DFT results

crystal & symmetry & system & lab value & theory & volume [Å³/atom] \\
\hline
orthorhombic GeSc2Se2Te2 & Imm2 & - & - & LDA & 24.5 \\
rhombohedral MgAl2S2Se2 & R-3m & -2.4% biaxial strain in the (0001) plane & - & LDA & 21.1 \\
Sb2SSeTe & R3m & -0.75% biaxial strain in the (0001) plane & - & rVV10 & 28.7 \\
hexagonal VMoN2 & P-6m2 & - & - & MACE-MPA-0 (machine-learned potential) & 9.4 \\
rhombohedral Y3InN4 & R-3m & +1.2% biaxial strain in the (0001) plane & - & GGA-PBE & 14.6 \\
wurtzite gallium antimonide & - & - & - & GGA-PBE & 30.0 \\
cubic NbNi3 & Pm-3m & - & NbNi3 (Pmmn): volume 12.44 Å³/atom (diffraction) & GGA-PBE & 12.5 \\
cubic SnAsF & F-43m & at 6 GPa & - & GGA-PBEsol & 18.0 \\
hexagonal MgFeGe & P-62m & - & - & SevenNet-0 (machine-learned potential) & 15.0 \\
rhombohedral Ba2LaTaO6 & R-3 & +3% biaxial strain in the (0001) plane & - & SevenNet-l3i5 (machine-learned potential) & 17.2 \\
rhombohedral TiCrCSi & R3m & -4.5% uniaxial strain along [0001] & - & MACE-MPA-0 (machine-learned potential) & 11.6 \\
orthorhombic Ti2N2FBr & Pmm2 & - & - & SevenNet-0+D3(BJ) (machine-learned potential) & 14.6 \\